| formula | space group | case | experiment | functional | remark | result |
|---|---|---|---|---|---|---|
| Cd2STe | P-4m2 | +1.5% biaxial strain in the (110) plane, other dimensions held | - | DFT-LDA | without LO-TO splitting | highest Γ-point phonon frequency 256 1/cm |
| sodium metaniobate | R3m | +0.8% (0001) biaxial strain | unstrained NaNbO3 (Pbcm): volume = 11.89 Å³/atom (diffraction) | DFT (PBE) | - | average volume per atom 12.9 Å3/atom |
| cubic barium zirconium oxide | - | - | electronic permittivity = 4 | DFT-LDA | - | mean electronic dielectric constant ε∞ 4.923 |
| TaCrN2 | P3m1 | - | - | MACE-MPA-0 (machine-learned potential) | - | average volume per atom 11.0 Å3/atom |
| WMoO6 | Pmm2 | -3% biaxial strain in the (001) plane | - | DFT-LDA | - | average volume per atom 13.2 Å3/atom |
| ordered PbS0.25Se0.5Te0.25 | Cm | -1.5% (100) biaxial strain | - | DFT (PBEsol) | - | average volume per atom 28.5 Å3/atom |
| ordered Zr0.75Ti0.25N | R-3m | - | - | DFT (PBEsol) | - | calculated VBM–CBM gap 0.00 eV |
| Cd2ZrSiO6 | Fm-3m | - | - | DFT-LDA | doubtful: it includes the strain energy of another functional's geometry | ΔHf -2.43 eV/atom |
| WSSe | P-3m1 | P-3m1 configuration, 15% heteroatomic pairs | - | GFN1-xTB (tight binding) | doubtful: it relaxed to a cell whose proportions differ from the given one's by over 8% | average volume per atom 17.9 Å3/atom |
| PtNiGe2 | Pmc2_1 | uniaxially strained by +2% along [001] | - | DFT (PBEsol) | - | calculated VBM–CBM gap 0.00 eV |
| CrFeNiZn | P4mm | - | - | DFT (PBEsol) | - | density of states within about 0.2 eV of the Fermi energy 1.369 states/eV per atom; ⟨vF⟩ 1.703 10⁵ m/s; spin polarisation near the Fermi level -5.06 %; largest single-site spin moment (m_max) 2.593 μ_B |
| ordered MoSe0.5Te1.5 | - | 2D slab, uniaxial Δa/a0 = -0.5%, with a the shortest lattice vector | - | PET-OMAD-S (machine-learned potential) | - | energy difference ΔE with respect to the unstrained lattice 0.202 meV per atom; uniaxial membrane stress (negative in compression) -0.417 N/m |
| ordered Ba0.5Ca0.5TiO3 | P4/mmm | - | - | DFT (r2SCAN) | doubtful: it includes the strain energy of another functional's geometry | ΔHf -3.41 eV/atom |
| MoReP2Cl2 | Cm | -4.5% (100) biaxial strain | - | DFT (PBE) | - | calculated VBM–CBM gap 0.00 eV |
| SnWO5 | Amm2 | - | - | HSE03 | - | calculated smallest valence-to-conduction band gap at the same k-point 1.477 eV |
| CsYMn2O6 | P-6m2 | - | - | SevenNet-l3i5 (machine-learned potential) | without LO-TO splitting | highest Γ-point phonon frequency 656 1/cm |
| Mg3MnO4 | Pm-3m | - | - | DFT (PBEsol) | - | net magnetization 0.00 μ_B/atom |
| ScTaO4 | C2/c | - | - | DFT (PBEsol) | doubtful: it includes the strain energy of another functional's geometry | ΔHf -3.24 eV/atom |
| SnOS | P213 | +3% uniaxial strain along [110] | - | PET-OMat-S (machine-learned potential) | - | energy difference ΔE with respect to the unstrained lattice 2.101 meV per atom; σ_uniaxial (tensile > 0) 1.389 GPa |
| ZrVP | Pnma | -1% (100) biaxial strain | unstrained ZrVP (Pnma): volume = 15.39 Å³/atom (diffraction) | DFT (PBEsol) | - | average volume per atom 14.7 Å3/atom |
| ordered ZnS0.5Te0.5 | P-4m2 | - | - | rev-vdW-DF2 | without LO-TO splitting | highest Γ-point phonon frequency 258 1/cm |
| InAl2Sb2As | Imm2 | - | - | DFT (PBEsol) | - | ΔHf -0.15 eV/atom |
| sodium antimony hexafluoride | Fm-3m | - | - | PET-OMAD-S (machine-learned potential) | - | longitudinal wave velocity of the polycrystalline aggregate 3.358 km/s; vt (polycrystal) 1.772 km/s; elastic Debye temperature θD 221.9 K |
| Ti6GaSn | P-6m2 | - | - | DFT (PBE) | doubtful | density of states within about 0.2 eV of the Fermi energy 0.819 states/eV per atom |
| VIrSi | P-62m | - | - | PET-OMat-S (machine-learned potential) | without LO-TO splitting | highest Γ-point phonon frequency 434 1/cm |
| Pd2Au3Cu2Si3 | P2/m | uniaxially strained by +0.8% along [010] | - | MACE-MPA-0 (machine-learned potential) | - | energy difference ΔE with respect to the unstrained lattice 0.191 meV per atom; σ_uniaxial (tensile > 0) 0.465 GPa |
| BaMgTi2O6 | Amm2 | - | - | PET-OMat-S+D3(BJ) (machine-learned potential) | - | average volume per atom 12.5 Å3/atom |
| Lu2ScAl9 | P-3m1 | - | - | DFT (PBE) | - | average volume per atom 18.0 Å3/atom |
| CdZnTe2 | P3m1 | -3% uniaxial strain along [11-20] | - | DFT (PBE) | - | lowest optical phonon frequency at Γ (imaginary shown as negative) 30.57 1/cm |
| AgTiS2 | C2/m | - | - | MACE-MPA-0 (machine-learned potential) | - | isotropic shear modulus μ (Hill approximation) 26.60 GPa; Hill-averaged Young's modulus 68.60 GPa; largest normal-mode wavenumber at the simulation cell's Brillouin-zone center 357.3 1/cm; isotropic Poisson ratio (VRH) 0.289; longitudinal wave velocity of the polycrystalline aggregate 4.376 km/s; vt (polycrystal) 2.382 km/s |
| Cr2Tl | I4/mmm | +3% biaxial strain in the (001) plane, other dimensions held | - | DFT (r2SCAN) | - | density of states within about 0.2 eV of the Fermi energy 0.893 states/eV per atom; ⟨vF⟩ 3.259 10⁵ m/s; energy difference ΔE with respect to the unstrained lattice 30.61 meV per atom; half-trace of the in-plane stress tensor (compression negative) 10.12 GPa |
| lanthanum iron oxide | R-3c | - | LaFeO3 (orthorhombic perovskite, Pnma): saturation moment per atom = 0.0088 μB (single crystal, in a saturating field, weak ferromagnetic moment of canted antiferromagnet) | SCAN | - | net magnetization 0.83 μ_B/atom |